Calculated properties

Q: What does HSE give for Na3Mn2AsO6 [C2/m]?
A: The average of the 6 shortest interatomic distances from the As site is 1.871 Å.

Q: What does PET-MAD-S 1.6 (machine-learned potential) give for calcium aluminum bromide (CaAlBr6) [Fm-3m]?
A: The lowest q = 0 optical phonon frequency ν_opt (minus sign if imaginary) is -30.79 cm^-1.

Task: estimate the r²SCAN result for HfGeW2Si2 [Amm2].
Answer: cell volume per atom 15.4 Å³/atom

Q: What does DFT-LDA give for K2NiF4-type Ca2GeO4 (+1.5% [110] uniaxial strain)?
A: The cell volume per atom is 11.4 Å³/atom.
Measurements on unstrained Ca2GeO4 (Pnma) find a volume of 14.46 Å³/atom (295 K, diffraction).

Q: What does vdW-DF-cx give for the Ba-Cu-Pb compound BaCuPb2 [Cmcm]?
A: The E_form is -0.31 eV atom⁻¹.

Task: estimate the r²SCAN result for the Y-Ru-Al-Sn compound YRu3AlSn [P-6m2].
Answer: calculated E_gap 0.00 eV

Q: What does PBEsol+DMFT give for titanium indium nitride (Ti2InN) [P63/mmc]?
A: The largest lasting magnetic moment of any d shell in the paramagnetic regime is 0.103 μ_B, the maximum equal-time d-shell moment is 1.562 μ_B and the mass enhancement m*/m is 1.209.

Q: What does optPBE-vdW give for ordered Ti0.8Zr0.2Te2 [P-3m1]?
A: The average DOS within approximately ±0.4 eV of the Fermi level is 0.540 states/eV per atom.